Simulation summary

According to r2SCAN+rVV10, ordered Sc₀.₄Ga₀.₆N [Imm2, #44] has a calculated lowest direct band-gap energy E_dir of 2.973 eV. According to DFT (PBEsol), TiSiC₂ [P6₃mc, #186] has a C13 of 128.9 GPa, a C33 of 246.0 GPa, a C44 of 53.94 GPa, a ν (Hill average) of 0.320, a longitudinal acoustic velocity (polycrystalline average) of 8.953 km s⁻¹ and a polycrystalline transverse sound velocity of 4.603 km s⁻¹. According to rev-vdW-DF2, 2H-MoTe2 [P63/mmc] has a V/N of 25.5 Å³ per atom. Measurements on it find a volume of 24.96 Å³/atom (diffraction). According to PET-OMat-S (machine-learned potential), wurtzite MgSe [P6₃mc, #186] ((112̄0)-plane biaxial strain: -0.75%) has a V/N of 26.8 Å³ per atom. According to r2SCAN meta-GGA, TiIrAl4 [Cmmm] has a theoretical density of 5.248 g/cm³, an avg. NN distance r_NN of 2.617 angstrom, a unit-cell parameter a of 5.409 angstrom, a length of lattice vector b of 9.143 angstrom, a cell parameter along the c axis of 4.454 angstrom and a mean distance d_avg of the 10 nearest atoms from the Ir site of 2.640 angstrom. According to HSE06+D3(BJ), Sb₂Te₃ [P1̄, #2] has a calculated energy band gap of 0.78 eV. Experiment gives Sb2Te3 (R-3m) a band gap of 0.3 eV (300 K). According to r2SCAN meta-GGA, SrPb₄Se₅ [Immm, #71] (remark: without LO-TO splitting) has an ω_max(Γ) of 156 cm^-1. According to DFT (PBEsol), MgZn₃S₃Se [Amm2, #38] ((001)-plane biaxial strain: -1%) has an energy difference ΔE with respect to the unstrained lattice of 1.004 meV atom⁻¹ and an average of the two in-plane principal stresses (tension taken as positive) of -0.781 GPa. According to EAM (force field), TaCoAl5 [P4/mmm] (remark: doubtful: it relaxed to a cell whose proportions differ from the given one's by over 8%) has a lowest zone-center optical phonon frequency (negative if imaginary) of 107.2 cm^-1. At the AM05 level, Li3TaO4 [I-42m] (on the lattice of Li3VO4) shows a lowest zone-center optical phonon frequency (negative if imaginary) of 244.9 cm^-1. At the r2SCAN meta-GGA level, AgCuPbSiTe₄ [I4̄, #82] shows a V/N of 31.6 Å³ per atom. At the BEEF-vdW level, Y2CBr2 [R-3m] shows a lowest zone-center optical phonon frequency (negative if imaginary) of 74.02 cm^-1. According to rVV10, ZrSn2S2Se4 [P3m1] has a V/N of 25.7 Å³ per atom. At the r2SCAN meta-GGA level, LiMg₂Ir₃Ni₃Ga₃ [Imm2, #44] shows an average distance from Li to its 8 nearest neighbors of 2.522 angstrom. According to SG4, Ag₂HgGeSe₂Te₂ [Fmm2, #42] (+3% strain along [100], no Poisson relaxation) (remark: without LO-TO splitting) has an ω_max(Γ) of 230 cm^-1. According to TM, phi-AgIn₂ [I4/mcm, #140] ((110)-plane biaxial strain: -3%) (remark: doubtful) has an energy difference ΔE with respect to the unstrained lattice of 6.940 meV atom⁻¹. According to r2SCAN+rVV10, Mo₂Ti₃Mn [R3̄m, #166] (in the Ta₂Ti₃Mn lattice) has a DOS within ~0.2 eV of E_F of 0.951 states/eV per atom. According to PET-OMat-S (machine-learned potential), V₂MnIr₂Ru [I4mm, #107] (remark: doubtful: the cell and its end members may not have kept one structure) has an alloy formation enthalpy from the P4/mmm parent compounds V₂MnRu₃ and V₂MnIr₃ of -7.236 meV atom⁻¹. According to rVV10, Mo₃S₃Se₂Te [P3m1, #156] (-0.8% [11̄00] uniaxial strain) (remark: without LO-TO splitting) has an ω_max(Γ) of 424 cm^-1. At the HSE06 hybrid DFT level, ordered Sn₀.₁Si₀.₃Ge₀.₆ [Cm, #8] shows an electron effective mass m* of 0.13 m₀. According to HSE06 hybrid DFT, NbTiN [P31m, #157] (in the NbVN lattice) has a DOS within ~0.2 eV of E_F of 0.236 states/eV per atom. According to DD-r2SCANH, In3Ga2P4As [Imm2] (-1% biaxial strain in the (001) plane) has a calculated lowest direct band-gap energy E_dir of 1.477 eV. According to r2SCAN meta-GGA, RbHS [Cmcm, #63] (P = 3 GPa) has a lowest zone-center optical phonon frequency (negative if imaginary) of 53.77 cm^-1, an orientationally averaged electronic relative permittivity ε_r,∞ of 3.058 and a long-wavelength index of refraction (isotropic average) of 1.749. At the PET-OMat-S (machine-learned potential) level, Mg₂Zn₂S₃Se [Pm, #6] shows a V/N of 22.5 Å³ per atom. At the HISS level, FeRhCoSi [F4̄3m, #216] (remark: doubtful: the cell is unstable against strain in DFT) shows a bulk elastic modulus of 218 GPa. According to r2SCAN+rVV10, BaRaPdO₃ [C2/c, #15] has an E_f of -2.18 eV/atom. According to DFT (PBEsol), V₁₀CoNi [C2/m, #12] has an E_f of -0.09 eV/atom. At the r2SCAN-L level, V₂Fe [P3̄m1, #164] shows an E_f of -0.12 eV/atom. At the HSE06 hybrid DFT level, LuPd₄In [F4̄3m, #216] (remark: without LO-TO splitting) shows an ω_max(Γ) of 293 cm^-1. At the PBEsol0 level, rhombohedral BiFeO3 [R3c] (-2% biaxial strain in the (0001) plane) shows a calculated energy band gap of 4.24 eV. At the SevenNet-0 (machine-learned potential) level, Zr4VWN6 [C2/m] (remark: not the ground state) shows a θ_D^el of 349.5 K. At the DFT (PBEsol) level, LuBO3 [Pmmn] (remark: doubtful) shows a calculated lowest direct band-gap energy E_dir of 3.806 eV.